First-principles data

1. Mn3Ge2 [R-3m]: r2SCAN largest magnetic moment from the spin density integrated over an atomic sphere 3.21 Bohr magnetons, total energy of the lowest non-AM ordering minus that of the lowest AM ordering -109 meV per magnetic atom
2. Sr2MnRh4Sb3 [P-4m2]: r2SCAN largest magnetic moment from the spin density integrated over an atomic sphere 3.96 Bohr magnetons
3. Na3ScU2Te6 [C2/m]: r2SCAN+rVV10 largest magnetic moment from the spin density integrated over an atomic sphere 2.75 Bohr magnetons
4. V2Ni9Al [P4/mmm]: r2SCAN largest magnetic moment from the spin density integrated over an atomic sphere 0.53 Bohr magnetons
5. ZrTi5Sn3 [P6_3/mcm]: r2SCAN largest magnetic moment from the spin density integrated over an atomic sphere 0.71 Bohr magnetons
6. Ag2NiGaF7 weberite: r2SCAN+U largest magnetic moment from the spin density integrated over an atomic sphere 1.75 Bohr magnetons, average spin splitting in the highest 1 eV of occupied states 0.004 eV, splitting between spin-up and spin-down bands averaged over the bottom 1 eV of empty states 0.005 eV, total energy of the lowest non-AM ordering minus that of the lowest AM ordering 0.5 meV per magnetic atom
7. Y2Fe5Al5 [Pmmm]: r2SCAN largest magnetic moment from the spin density integrated over an atomic sphere 2.66 Bohr magnetons
8. VCr [Imma]: r2SCAN largest magnetic moment from the spin density integrated over an atomic sphere 1.42 Bohr magnetons
9. Ce2H2I3Cl [P3m1]: r2SCAN+rVV10 largest magnetic moment from the spin density integrated over an atomic sphere 0.94 Bohr magnetons
10. CsKMnCl4 [P2_1/m]: r2SCAN+U+rVV10 largest magnetic moment from the spin density integrated over an atomic sphere 4.27 Bohr magnetons
11. La3FeInS7 [P63]: r2SCAN largest magnetic moment from the spin density integrated over an atomic sphere 3.39 Bohr magnetons, average spin splitting in the highest 1 eV of occupied states 0.013 eV, splitting between spin-up and spin-down bands averaged over the bottom 1 eV of empty states 0.008 eV
12. Y2CoNiZn [Imm2]: r2SCAN largest magnetic moment from the spin density integrated over an atomic sphere 1.18 Bohr magnetons
13. Fe2Zn5 [P4/mbm]: r2SCAN largest magnetic moment from the spin density integrated over an atomic sphere 2.57 Bohr magnetons, average spin splitting in the highest 1 eV of occupied states 0.058 eV, splitting between spin-up and spin-down bands averaged over the bottom 1 eV of empty states 0.071 eV, total energy of the lowest non-AM ordering minus that of the lowest AM ordering 3.6 meV per magnetic atom
14. K2Cu2NpTe4 [C2/m]: r2SCAN+rVV10 largest magnetic moment from the spin density integrated over an atomic sphere 3.37 Bohr magnetons
15. BaMnO2Cl [Cmcm]: r2SCAN+U largest magnetic moment from the spin density integrated over an atomic sphere 3.22 Bohr magnetons
16. K2WCl6 [C2/m]: r2SCAN+U+rVV10 largest magnetic moment from the spin density integrated over an atomic sphere 1.25 Bohr magnetons
17. La3ZrZn4 [P4/mmm]: r2SCAN largest magnetic moment from the spin density integrated over an atomic sphere 0.23 Bohr magnetons
18. Ti2FeP [P2_1/m]: r2SCAN largest magnetic moment from the spin density integrated over an atomic sphere 1.67 Bohr magnetons
19. ScZrFe2Ge2C [Cm]: r2SCAN largest magnetic moment from the spin density integrated over an atomic sphere 2.22 Bohr magnetons
20. Ti6MnGa3 [P2_1/m]: r2SCAN largest magnetic moment from the spin density integrated over an atomic sphere 0.95 Bohr magnetons
21. RuOClF [Imm2]: r2SCAN+rVV10 largest magnetic moment from the spin density integrated over an atomic sphere 0.57 Bohr magnetons
22. VPd9Au2 [P4/mmm]: r2SCAN largest magnetic moment from the spin density integrated over an atomic sphere 1.41 Bohr magnetons
23. Ba8Sn2Bi [C2/m]: r2SCAN largest magnetic moment from the spin density integrated over an atomic sphere 0.15 Bohr magnetons
24. CuWO4 [P-1]: r2SCAN+U largest magnetic moment from the spin density integrated over an atomic sphere 0.71 Bohr magnetons [experimental value: ordered moment 0.67 μB (for Cu)]